DFT results

Measurements on CaO4Rh2 (Pnma) find a volume of 10.48 Å³/atom (diffraction).
Q: What does r²SCAN give for orthorhombic CaO4Rh2 in Pnma?
A: The V/N is 11 Å3/atom.

Q: What does r²SCAN give for monoclinic Mn2O6ReV in P21/c?
A: The V/N is 10 Å3/atom.

Q: What does r²SCAN give for double perovskite Ca2FeO6Os?
A: The V/N is 11 Å3/atom.

Task: estimate the r²SCAN+rVV10 result for hexagonal AuBa2LiSb2 in P-6m2.
Answer: ΔHf -1.1 eV/atom

Task: estimate the r²SCAN result for trigonal B3MoP5 in P3m1.
Answer: bulk modulus K 163 GPa

Q: What does r²SCAN+rVV10 give for tetragonal BaCu5FeSb2 in P4/mmm?
A: The maximum local moment m_max is 2.95 μB, the magnetic polarization J is 0.00 T, the magnitude of the spin polarisation of the Fermi-level density of states is 0.0 % and the FM stabilisation energy against the most favourable competing order is -51 meV per magnetic atom.

Q: What does r²SCAN give for orthorhombic Ni2OsSiW2 in Cmcm?
A: The V/N is 13 Å3/atom.

Q: What does r²SCAN give for monoclinic B2BeO4 in Cc (NSP calculation)?
A: The mass density is 3.15 g/cm3 and the cohesive energy (E_coh) is 6.62 eV/atom.

Task: estimate the r²SCAN result for cubic SbSnZr6 in Pm-3.
Answer: mass density 7.36 g/cm3, energy relative to the most stable decomposition products 63 meV atom⁻¹, cohesive energy (E_coh) 5.43 eV/atom and DOS at the Fermi level 1.27 per eV per atom

Task: estimate the r²SCAN+U+rVV10 result for Sr2FeO4 in P4/nmm.
Answer: V/N 14 Å3/atom

Q: What does GGA-PBEsol give for monoclinic AgBiI2O in P21/m?
A: The ΔHf is -0.7 eV/atom.

Task: estimate the r²SCAN+U result for monoclinic Cl2FFe in C2.
Answer: maximum local moment m_max 3.89 μB, magnetic polarization J 0.00 T and FM stabilisation energy against the most favourable competing order -130 meV per magnetic atom

Q: What does r²SCAN+rVV10 give for trigonal EuH6MgSr in P3m1?
A: The ΔHf is -0.6 eV/atom.

In experiments on Cl2OV (Immm), the density is 2.88 g/cm³ (293 K, pycnometry).
Q: What does r²SCAN+U+rVV10 give for orthorhombic Cl2OV in Imm2?
A: The mass density is 3.07 g/cm3 and the energy relative to the most stable decomposition products is -46 meV atom⁻¹.

Task: estimate the r²SCAN result for hexagonal Hg2La in P6/mmm.
Answer: magnitude of the spin polarisation of the Fermi-level density of states 24 % and FM stabilisation energy against the most favourable competing order 8 meV per magnetic atom

As measured, Cl2Sn (Pnma) has a volume of 26.49 Å³/atom (diffraction).
Task: estimate the optB86b-vdW result for orthorhombic Cl2Sn in Amm2.
Answer: V/N 26 Å3/atom